DFT results

potassium hexachlorotantalate(V) [P312] by r²SCAN -> cell volume per atom 32.1 Å^3/atom
AuPdNpGe₂ [I-4m2] by PBE -> cell volume per atom 19.5 Å^3/atom
SrCa(O2)2 [I41/a] by HSE06 -> cell volume per atom 13.8 Å^3/atom
RbC₂O₄F [Pmc2₁] by r²SCAN -> cell volume per atom 17.7 Å^3/atom
Mn₂V₂Ti [P4/nmm] by r²SCAN -> cell volume per atom 13.8 Å^3/atom
silver indium telluride [Cmmm] by r2SCAN+rVV10 -> cell volume per atom 35.4 Å^3/atom; vs expt.: AgInTe2 (I-42d): volume = 33.02 Å³/atom (diffraction)
AlHg₃Cl₄ [P-1] by r2SCAN+D4 -> cell volume per atom 27.3 Å^3/atom
Cs2UO2Br4 [P21/c] by r2SCAN+rVV10 -> cell volume per atom 32.8 Å^3/atom; vs expt.: volume = 33.64 Å³/atom (diffraction)
hydrogen peroxide [P4₁2₁2] by r2SCAN+rVV10 -> cell volume per atom 7.3 Å^3/atom; vs expt.: volume = 8.24 Å³/atom (diffraction)
V₃HBr₅ [Cmcm] by r2SCAN+U+rVV10 -> cell volume per atom 24.1 Å^3/atom
PdRh₄Mn₄Sb [C2/m] by r2SCAN+rVV10 -> cell volume per atom 14.6 Å^3/atom
YPb3 [Pm-3m] by r²SCAN -> cell volume per atom 28.7 Å^3/atom; vs expt.: volume = 27.89 Å³/atom (diffraction)
rubidium tetrafluoroberyllate [Fddd] by r²SCAN -> cell volume per atom 18.2 Å^3/atom; vs expt.: Rb2BeF4 (Pnma): volume = 16.21 Å³/atom (diffraction)
Ni₃Gd₅ [P6₃/mcm] by PBE -> cell volume per atom 23.2 Å^3/atom
WMnB [P-62m] by r²SCAN -> cell volume per atom 10.6 Å^3/atom
BaPt6B4 [P6/mmm] by r²SCAN -> cell volume per atom 15.9 Å^3/atom
ThCs₂I₆ [Fm-3m] by PBE -> cell volume per atom 52.5 Å^3/atom
Be₅LiH₁₁ [P2₁/c] by r²SCAN -> cell volume per atom 8.0 Å^3/atom
Al₃FeZr₂ [R-3m] by PBE -> cell volume per atom 16.9 Å^3/atom
TaBe2 [P6/mmm] by r²SCAN -> cell volume per atom 11.3 Å^3/atom
tetraphosphorus tetrasulfide [P2₁] by r2SCAN+D4 -> cell volume per atom 24.7 Å^3/atom; vs expt.: P4S4 (C2/c): volume = 23.57 Å³/atom (diffraction)
Cd₂Cs₃As₂F₁₃ [C2/m] by r²SCAN -> cell volume per atom 17.6 Å^3/atom
protactinium pentafluoride [R32] by r²SCAN -> cell volume per atom 20.6 Å^3/atom
PaCs₂F₇ [Cmme] by r2SCAN+rVV10 -> cell volume per atom 22.6 Å^3/atom; vs expt.: PaCs2F7 (C2/c): volume = 18.07 Å³/atom (100 K, diffraction)